In the lab, MgGeO3 (Pbca) shows an optical gap of 5.68 eV (polycrystal, 295 K, diffuse reflectance). HSE06@PBE predicts that ilmenite-type MgGeO3 (R-3) has a calculated maximum gap around the Fermi energy of 5.377 eV and a calculated HOMO-LUMO gap of 5.377 eV. DFT (PBEsol) gives YNi2P2 (I4/mmm) a cell volume per atom of 13.6 Å^3/atom. r2SCAN+D3(BJ) predicts that phosphorus incorporated on the selenium sublattice in ZrSn2S5Se (P3m1) (1 in 4) (remark: doubtful: the moment doesn't fit the electron count, so bands are partly filled on this k-mesh) has a net μ_spin per cell of 0.778 μ_B and a maximum site-projected spin moment of 0.243 μ_B. HSE06 hybrid DFT gives GeSi3 (C2/m) a calculated electronic band gap of 1.12 eV. DFT-LDA gives the (10-10) surface of Ta2NbC3 (P-3m1) (10.8 Å film) an average nearest-neighbor distance ⟨dNN⟩ of 2.096 Å, a geometric slab thickness excluding atomic radii of 9.595 Å and a shortest interatomic distance of 1.994 Å. DFT (PBEsol) gives AuNiPdSn (P3m1) a ΔEf of -0.07 eV atom⁻¹. As measured, Mg2Si (Fm-3m) has a volume of 21.34 Å³/atom (diffraction). DFT (PBEsol) predicts that Mg2Si (Fm-3m) has a cell volume per atom of 21.1 Å^3/atom. DFT-LDA predicts that a neutral vacancy on the aluminum sublattice (site 3 of 4) in Al4N3P (Pm) (under +1.5% of biaxial strain in the (001) plane (on the ordered crystal's own axes), 32-atom cell) (remark: doubtful: the moment doesn't fit the electron count, so bands are partly filled on this k-mesh) has a net μ_spin per cell of 0.777 μ_B and a maximum site-projected spin moment of 0.119 μ_B. DFT (PBEsol) gives the (110) surface of Co3Fe2Ni (Pmm2) (4.0 Å film) a net magnetization of 1.87 Bohr magnetons per atom. DFT (PBE) gives the (11-20) surface of Ag3Al4 (R3m) (4.4 Å film) an electronic DOS in a window of about ±0.2 eV centered on the Fermi energy of 0.371 states/eV per atom. PBE+D3(BJ) gives a two-dimensional structure of CoNiO4 (P2/m) (2 layers) a net magnetization of 0.17 Bohr magnetons per atom. HSE06@PBE gives mercury incorporated on the sodium sublattice in nitratine (NaNO3) (1 in 8) a calculated HOMO-LUMO gap of 1.043 eV, a net μ_spin per cell of 1 μ_B and a maximum site-projected spin moment of 0.344 μ_B.